Calculated properties

trigonal Ga₃PSb₂ [P3m1], neutral missing Sb atom (site 3 of 4), simulation box of 36 atoms by DFT-r2SCAN -> calculated largest energy gap near the Fermi level 0.255 eV, calculated energy of the lowest unoccupied state relative to the highest occupied state 0.000 eV
tetragonal gallium phosphate (GaPO₄) [I4̄] by DFT-HSE06 -> calculated lowest direct band-gap energy E_dir 7.024 eV [observed: GaPO4 (P3121): band gap 7.1 eV]
ScInN2 [P4/mmm], (110) surface, 9.1 Å film by DFT-PBEsol (remark: doubtful: the gap is so narrow that the bands may be crossed or inverted) -> calculated lowest direct band-gap energy E_dir 0.651 eV
orthorhombic MoWSe₃Te [Pmn2₁] by rev-vdW-DF2 -> harmonic average of the effective mass of holes over crystal directions 1.102 mₑ